Simulation summary

cubic SnAuNi₂ (Fm-3m, No. 225)
functional: BLYP
mean density of states in a window of roughly ±0.2 eV centred on EF: 0.597 states/eV per atom
average Fermi velocity: 6.099 10⁵ m/s

rhombohedral CoRuMo₂Ta₄ (R-3m, No. 166), +2% equibiaxial strain in (0001), other strain components zero
functional: GGA-PBE
mean density of states in a window of roughly ±0.2 eV centred on EF: 0.442 states/eV per atom
spin polarisation near the Fermi level: 46.23 %
maximum atom-resolved spin moment: 1.159 Bohr magnetons

trigonal VMoS₄ (P-3m1, No. 164), +1% uniaxial deformation along [1-100], cell otherwise fixed
functional: GGA-PBE
total magnetic moment per atom: 0.12 μB per atom

trigonal Mo₃TaS₅Se₃ (P3m1, No. 156), under biaxial strain of +3% in the (0001) plane
functional: r2SCAN+D3(BJ)
strain along the (0001) plane normal: -1.062 %

trigonal Al₅CuNiPt₂ (P3m1, No. 156), uniaxial strain ∥ [0001]: +0.75%
functional: GGA-PBEsol
lattice parameter along the a axis: 4.034 Å
c: 10.33 Å
volumetric mass density: 7.384 g/cm^3
average nearest-neighbor distance: 2.464 Å
shortest Ni–neighbor distance in the first coordination shell: 2.391 Å
longest Ni bond length in the first coordination shell: 2.961 Å

hcp copper
functional: GGA-PBE
volume per atom: 12.0 Å3/atom
expt.: Cu (Fm-3m): volume 11.81 Å³/atom (diffraction)

cubic VSrO₃, spins antiparallel between neighbouring (110) planes
functional: GGA-PBEsol
remark: doubtful
total magnetic moment per atom: 0.00 μB per atom

Ti4Nb3Al9 (P4/mmm), -3% biaxial strain in the (001) plane
functional: GGA-PBEsol
volume per atom: 15.4 Å3/atom

NbRuAgAl (F-43m)
functional: r2SCAN+rVV10
mean density of states in a window of roughly ±0.2 eV centred on EF: 0.955 states/eV per atom
average Fermi velocity: 2.575 10⁵ m/s

orthorhombic Ta₃HfO₈ (Pmmm, No. 47), uniaxial strain ∥ [010]: -3%
functional: PET-MAD-S 1.6 (machine-learned potential)
volume per atom: 11.7 Å3/atom

rhombohedral LiRbO₈Br₂ (R3m, No. 160)
functional: PBE+D3(BJ)
remark: doubtful
E_form: -0.37 eV/atom

rutile ruthenium dioxide
functional: WC
remark: doubtful: it includes the strain energy of another functional's geometry
E_form: -1.11 eV/atom
expt.: formation enthalpy -1.054 eV/atom (298 K, Kubaschewski thermochemical tables)

iron(II) bromide (FeBr₂), freestanding sheet
functional: GGA-PBE
mean density of states in a window of roughly ±0.2 eV centred on EF: 0.967 states/eV per atom
spin polarisation near the Fermi level: -100 %
maximum atom-resolved spin moment: 3.496 Bohr magnetons

orthorhombic PbCd₂BeSe₄ (Pmm2, No. 25)
functional: GLLB-SC
electron effective mass: 0.22 m₀

monoclinic Bi₂Ni (C2/m, No. 12), under biaxial strain of -0.8% in the (001) plane
functional: GGA-PBE
volume per atom: 24.2 Å3/atom

tetragonal HfSc₂SrO₆ (P4/mmm, No. 123), under an applied pressure of 3 GPa
functional: PW91
calculated band gap: 1.71 eV